crystal & symmetry & case & theory & remark & result & expt. \\
\hline
CdCa2As2 & Cmc2_1, no. 36 & neutral As vacancy defect (Vac_As) (8-fold site), 30-atom supercell & DSH & - & calculated largest Eg near the Fermi energy 0.730 eV; calculated energy gap between occupied and unoccupied states 0.404 eV; net spin magnetic moment per cell 1 μ_B; largest on-site spin moment 0.092 μ_B & undoped CdCa2As2 (Cmc21): band gap = 1.0 eV (UV/vis absorption) \\
Au6MgBa2Si & R-3m, no. 166 & - & r2SCAN & - & enthalpy of formation -0.59 eV per atom & - \\
Pt8SeS7 & P1 & - & r2SCAN & - & electron band mass 0.69 m_0 & - \\
Ti2C (dititanium carbide) & I4_1/amd, no. 141 & B incorporated on the C sublattice (B_C), sublattice concentration 1/8 & OFR2 & - & DOS near EF (about ±0.4 eV) 0.568 states/eV per atom & - \\
Zn3S2Te & R3m, no. 160 & neutral Te vacancy defect (Vac_Te), 24 atoms per supercell, pure elements as reference & HSE06 & doubtful: it includes the strain energy of another functional's geometry & defect formation energy 2.38 eV & - \\
Y2ZnAl & P4/mmm & - & SevenNet-l3i5 (machine-learned potential) & - & shear modulus (VRH average) 21.27 GPa; Hill-averaged Young's modulus 57.42 GPa; second-order elastic constant C11 77.44 GPa; second-order elastic constant C12 53.78 GPa; second-order elastic constant C13 58.34 GPa; second-order elastic constant C33 78.70 GPa & - \\
CrInCs2I6 & Fm-3m, no. 225 & (1 1 0) slab, film 12.5 angstroms in thickness & HISS & not the ground state & ionisation energy 6.14 eV & - \\
SnSr4BaS6 & C2/m, no. 12 & - & PBEsol & - & calculated band gap Eg 1.75 eV & - \\
MoTiW2S8 & P3m1, no. 156 & Bi incorporated on the Mo sublattice (Bi_Mo), sublattice concentration 1/4 & optB86b-vdW & - & DOS near EF (about ±0.4 eV) 0.252 states/eV per atom & - \\
La3AuAl3Si2 & P-62m & (10-10) surface, 6.2 Å film & r2SCAN & - & DOS near EF (about ±0.2 eV) 0.360 states/eV per atom & - \\
Ge8S3Se4Te & Cm, no. 8 & - & HSE06 & - & calculated largest Eg near the Fermi energy 0.395 eV; calculated energy gap between occupied and unoccupied states 0.395 eV & - \\
AuTlI6 & C2/m, no. 12 & (1 0 0) slab, film 14.4 angstroms in thickness & r2SCAN & - & E_vac − E_CBM 5.02 eV & - \\
Bi2Sr2O5 & P2_1/m, no. 11 & Zr incorporated on the Bi sublattice (Zr_Bi) (site 1 of 2), sublattice concentration 1/8 & r2SCAN & doubtful & net spin magnetic moment per cell 0.334 μ_B; largest on-site spin moment 0.009 μ_B & - \\
Ru3PtGeSi3 & P4mm & (110) surface, 4.2 Å film & r2SCAN & - & average nearest-neighbor distance 2.454 Å; height difference between the highest and lowest nuclei in the film 2.290 Å; shortest interatomic distance 2.398 Å & - \\
Zr3CoSi2 & Pnma & - & HSE06 & - & calculated band gap Eg 0.00 eV & - \\
AuLaSTe & Pbcm, no. 57 & Br incorporated on the S sublattice (Br_S), sublattice concentration 1/8 & HSE06 & - & calculated largest Eg near the Fermi energy 1.230 eV; calculated energy gap between occupied and unoccupied states 0.000 eV & - \\